DFT results

PET-OMat-S (machine-learned potential) predicts that orthorhombic CoV11 (Immm) (-1.2% uniaxial strain along [001]) has an energy relative to the unstrained cell of 0.350 meV/atom and a uniaxial stress, positive in tension of -0.712 GPa.

r2SCAN gives Co2Ni2AgAl5 (P2/m) (at 4 GPa) a volume of 12.1 Å³ per atom.

When PtFe3 (Pm-3m) is measured, the volume is 12.97 Å³/atom (diffraction). EAM (force field) predicts that L12 PtFe3 (Pm-3m) has a volume of 11.9 Å³ per atom.

TPSS gives monoclinic Hf3CN2 (C2/m) (C2/m order with 44% unlike pairs) (remark: doubtful: it includes the strain energy of another functional's geometry) an energy relative to the C2/m order with 50% unlike pairs of -0.737 meV/atom.

rMS-RPBEl predicts that CsRb2MnO4 (I-42m) has a largest spin moment on one atom of 1.638 μB.

r2SCAN gives tetragonal Al2NiIr2MnZr2 (P-4m2) (remark: without LO-TO splitting) a highest zone-center phonon of 340 cm⁻¹.

r2SCAN+D3(BJ) gives Nb2MoWSe8 (Pm) (-1% biaxial strain in the (001) plane) a longest distance from W to its first shell of neighbours of 2.538 Å and a strain normal to the (001) plane of 0.457 %.

MEAM (force field) predicts that cubic FeMn2Cr (Fm-3m) has a lowest optical phonon at the zone centre (negative if imaginary) of 203.3 cm⁻¹.

HSE06 gives Ir2Rh4Al3Ge3 (Pmmm) a calculated band gap of 0.00 eV.

LDA+U predicts that rhombohedral MnCsF6 (R-3m) has a spin polarisation near the Fermi level of 88.83 % and a largest spin moment on one atom of 2.473 μB.

HSE12 predicts that orthorhombic Rh2SiAs (Pmc2_1) has a density of states within about 0.2 eV of the Fermi level of 0.106 states/eV per atom.

r2SCAN predicts that V2Ga3Si (Fdd2) has a calculated band gap of 0.00 eV.

rVV10 gives rhombohedral InSbTe2 (R3m) a density of states within about 0.2 eV of the Fermi level of 0.041 states/eV per atom.

GFN1-xTB (tight binding) predicts that tetragonal Al4P3Bi (I-42m) (remark: without LO-TO splitting) has a highest zone-center phonon of 332 cm⁻¹.

r2SCAN predicts that rhombohedral BaP2HfO6 (R-3) has a density of 5.268 g/cm³, a mean distance to the nearest neighbour of 1.767 Å, a lattice constant a of 5.046 Å and a mean distance from the P site to its 3 nearest neighbours of 1.585 Å.

HSE06+D3 gives trigonal SnHf2S5Se (P3m1) (-1.5% biaxial strain in the (0001) plane) a calculated band gap of 1.06 eV.